Computed values

r2SCAN+rVV10 run on RbSc4TiB8O2 (R-3m) finished: mass density = 4.17 g/cm³, energy above the lowest-energy combination of other phases = 60 meV per atom, energy of cohesion = 6.35 eV atom⁻¹, density of states at the Fermi energy = 0.18 per eV per atom
r²SCAN run on Ba2CaB2N4 (R-3m), (0001) surface (remark: may be polar) finished: surface energy σ = 0.98 J m⁻²
MS2 run on tetragonal WSi2 (I4/mmm) finished: mass density = 9.96 g/cm³, density of states at the Fermi energy = 0.07 per eV per atom; vs experiment: density = 9.88 g/cm³ (tetragonal MoSi2 type)
HSE06 run on Ba2CaB2O6 (C2/m, monoclinic) finished: calculated Eg = 5.89 eV
r2SCAN+rVV10 run on BiCuCs2 (Cmcm, orthorhombic) finished: total magnetic moment per atom = 0.00 Bohr magnetons per atom
r²SCAN run on Fe16Sr16Ba7NaN32 (Pm, monoclinic) finished: volume = 18.7 A^3/atom
r²SCAN run on Ta2C (20-21) surface (P63/mmc, hexagonal) finished: surface energy σ = 2.67 J m⁻²
r²SCAN run on Ag2ZrSe2O6F2 (001) surface (Cmce, orthorhombic) (remark: may be polar) finished: surface energy σ = 0.47 J m⁻²
r²SCAN run on fluorite EuF2 finished: E_f = -4.09 eV atom⁻¹; vs experiment: formation enthalpy = -1188 kJ/mol (298 K, Knudsen effusion with gas dissociation energy)
PBEsol run on Cu16Mg6Si7 (331) surface (Fm-3m, cubic) finished: surface energy σ = 1.35 J m⁻²
r²SCAN run on Ta6In3C4 (R3m) finished: volume = 15.3 A^3/atom
a hydrogen-like model (on r2SCAN's band mass) run on ZnMgGeO4 (P4122, tetragonal), Au interstitial defect (remark: a hydrogen-like estimate) finished: donor level below the CBM = 0.05 eV
r²SCAN run on Ta3Sr11O18 (P-3, trigonal) finished: E_f = -3.12 eV atom⁻¹
r²SCAN run on TiHfO4 (111) surface (P2/c, monoclinic) finished: surface energy σ = 1.37 J m⁻²
r²SCAN run on CaGe2S5 (Cmce), (001) surface finished: E_vac − E_VBM = 6.66 eV
r²SCAN run on YInAl2O6 (Pmc21) finished: K0 = 215 GPa
r²SCAN run on Ag6Ba12Na (Im-3, cubic) finished: E_f = -0.17 eV atom⁻¹
r2SCAN+U run on Co5O10H4 (Pnma, orthorhombic) finished: mass density = 5.33 g/cm³
r²SCAN run on Bi2CaO6 (Pnma, orthorhombic), Cu interstitial defect (remark: may include the filling of a band) finished: binding energy of an extra copper atom to the host lattice = 0.30 eV
r2SCAN+rVV10 run on RaCs2O2 (0001) surface (R-3m, rhombohedral) finished: surface energy σ = 0.10 J m⁻²
r²SCAN run on AlMn (Pmma, orthorhombic) finished: total magnetic moment per atom = 0.00 Bohr magnetons per atom
r²SCAN run on AuNa7Si4O12 (P1, triclinic) finished: volume = 13.2 A^3/atom
r2SCAN+rVV10 run on TaCo20Se42 (P-3, trigonal) finished: shear modulus = 25 GPa, elastic modulus (E) = 67 GPa
PBE0 run on Ta2Sr2Rb3Cs2O8F3 (C2/m, monoclinic) finished: calculated Eg = 5.67 eV